First-principles data

compound	symmetry	system	theory	formation energy [eV/atom]	measured
RaSrNI	No. 166	-	r2SCAN+rVV10	-1.23	-
famatinite Cu<sub>3</sub>SbS<sub>4</sub>	No. 121	-	hybrid DFT (HSE06)	-0.33	formation enthalpy -248 kJ/mol, or -0.321 eV/atom (powder, 298 K, EMF)
antimony(III) fluoride (SbF<sub>3</sub>)	No. 40	-	r2SCAN+rVV10	-2.51	formation enthalpy -210.6 kcal/mol
Y<sub>2</sub>Rh<sub>12</sub>Ge<sub>7</sub>	No. 174	-	DFT (r2SCAN)	-0.75	-
LiSnCl3	R3c	-	DFT (r2SCAN)	-1.51	-
Pb3As2	R-3m	no spin	r2SCAN+rVV10	-0.10	-
Mg5O2(AsO4)2	P-1	no spin	r2SCAN+U+rVV10	-2.40	-
BaFeTeO<sub>6</sub>	No. 149	-	r2SCAN+U	-1.82	-
Ca<sub>2</sub>PbSnTe<sub>4</sub>	No. 123	-	hybrid DFT (HSE06)	-1.10	-
Sr<sub>2</sub>(O<sub>2</sub>)F<sub>2</sub>	No. 12	-	DFT (r2SCAN)	-3.16	-
As2O5	P212121	-	DFT (r2SCAN)	-1.21	formation enthalpy -924.9 kJ/mol (orthorhombic, 298.15 K)
P<sub>4</sub>N<sub>4</sub>F<sub>8</sub>	No. 14	-	r2SCAN+rVV10	-1.96	-
Zn2GaCr3Se8	R-3m	-	hybrid DFT (HSE06)	-0.83	-
Na<sub>2</sub>Al<sub>2</sub>TeS<sub>3</sub>	No. 42	-	DFT (r2SCAN)	-1.21	-
HfVO4	C2/m	-	hybrid DFT (HSE06)	-3.09	-
Co<sub>2</sub>Al	No. 123	-	DFT (r2SCAN)	-0.32	-
SrAlIO<sub>6</sub>	No. 163	-	DFT (r2SCAN)	-1.96	-
CaCu5-type LaNi5	P6/mmm	-	DFT (r2SCAN)	-0.23	formation enthalpy -0.2726 eV/atom (298 K, direct reaction calorimetry)
SiAs<sub>4</sub>Se<sub>8</sub>	No. 216	-	r2SCAN+rVV10	-0.17	-
antifluorite potassium monoxide	No. 225	-	DFT (r2SCAN)	-1.17	formation enthalpy -363 kJ/mol (cubic)
Mn<sub>3</sub>Fe<sub>4</sub>	No. 139	-	DFT (r2SCAN)	0.06	-
chalcopyrite BeSnN<sub>2</sub>	-	-	DFT (r2SCAN)	-0.43	-
Mn<sub>2</sub>ZnN	No. 63	-	DFT (r2SCAN)	-0.39	-
EuIrIn<sub>2</sub>	No. 63	-	DFT (r2SCAN)	-0.59	-